Computed values

We ran r2SCAN meta-GGA on Zr$_{3}$IrCoNiAl$_{3}$ in P$\bar{6}$, no. 174 (+1.2% biaxial strain in the (0001) plane) and found that its mean atomic volume is 16.3 Å3/atom. Measurements on unstrained Cr3C2 (Pnma) find a volume of 8.98 Å³/atom (diffraction). When Cr$_{3}$C$_{2}$ in Cmcm, no. 63 (+1% biaxial strain in the (001) plane) is calculated with DFT (PBEsol), the mean atomic volume is 8.8 Å3/atom. We ran vdW-DF-cx on Pb2GeO4 in I4/mmm (at 16 GPa) and found that its mean atomic volume is 12.3 Å3/atom. We ran PET-OMat-S (machine-learned potential) on Mo$_{2}$Fe$_{3}$Al in P4/mmm, no. 123 and found that its mean atomic volume is 12.9 Å3/atom. When YWN$_{3}$ in C2/c, no. 15 is calculated with DFT (PBEsol), the mean atomic volume is 14.8 Å3/atom. When MgHgZn2Te4 in C2 is calculated with r2SCAN meta-GGA, the mean atomic volume is 31.4 Å3/atom. We ran r²SCAN+D3(BJ) on HfTiV2Se2Te6 in P1 and found that its mean atomic volume is 26.2 Å3/atom. We ran MACE-MPA-0 (machine-learned potential) on Au$_{3}$AlSbBi in P2$_{1}$/m, no. 11 and found that its mean atomic volume is 22.7 Å3/atom. When NiAs-type BeTe (at 10 GPa) is calculated with WC, the mean atomic volume is 16.9 Å3/atom. We ran PET-OMat-S (machine-learned potential) on MnCoCdSi in P4mm, no. 99 (+2.4% biaxial strain in the (100) plane) and found that its mean atomic volume is 14.0 Å3/atom. We ran r2SCAN meta-GGA on Sr2MgSn3 in Cm and found that its mean atomic volume is 30.6 Å3/atom. When B$_{7}$N$_{5}$P$_{2}$ in R3m, no. 160 (+0.75% biaxial strain in the (11-20) plane) is calculated with SevenNet-0 (machine-learned potential), the mean atomic volume is 7.6 Å3/atom. We ran HSE06+D3 on C$_{3}$H$_{9}$ClPb in P2$_{1}$/m, no. 11 and found that its mean atomic volume is 12.0 Å3/atom. We ran r2SCAN meta-GGA on InAl$_{6}$P$_{7}$ in R3m, no. 160 (-2% uniaxial strain along [11-20]) and found that its mean atomic volume is 21.0 Å3/atom. When YRu3B2 (P6/mmm) is measured, the volume is 13.13 Å³/atom (diffraction). We ran DFT-LDA on YRu$_{3}$B$_{2}$ in P6/mmm, no. 191 and found that its mean atomic volume is 12.6 Å3/atom. When AlInBi$_{4}$Se$_{8}$ in P2/m, no. 10 (+1% uniaxial strain along [100]) is calculated with CHGNet 0.3.0 (machine-learned potential), the mean atomic volume is 27.2 Å3/atom. We ran PET-OMAD-S (machine-learned potential) on Sc$_{2}$In$_{2}$C in R$\bar{3}$m, no. 166 and found that its mean atomic volume is 19.6 Å3/atom. When Nb3WMo3 in Fmm2 is calculated with MACE-MPA-0 (machine-learned potential), the mean atomic volume is 16.7 Å3/atom. When CsRhS$_{2}$ in R$\bar{3}$m, no. 166 is calculated with DFT-LDA, the mean atomic volume is 20.9 Å3/atom. We ran MACE-MPA-0 (machine-learned potential) on Mg3IrO6 in R-3 (-2% biaxial strain in the (0001) plane) and found that its mean atomic volume is 11.0 Å3/atom. Experimentally, Cd (P63/mmc) at ambient pressure has a volume of 21.59 Å³/atom (diffraction). When hcp Cd in P63/mmc (at 3 GPa) is calculated with PET-OMAD-S (machine-learned potential), the mean atomic volume is 19.9 Å3/atom. Experimentally, CdY (Pm-3m) has a volume of 25.72 Å³/atom (diffraction). When CdY in Pm-3m is calculated with optB88-vdW, the mean atomic volume is 26.2 Å3/atom. When TiCoRhSi in Cmmm, no. 65 is calculated with r2SCAN meta-GGA, the mean atomic volume is 12.6 Å3/atom. When La$_{2}$AgHg in Fm$\bar{3}$m, no. 225 is calculated with r2SCAN meta-GGA, the mean atomic volume is 28.8 Å3/atom.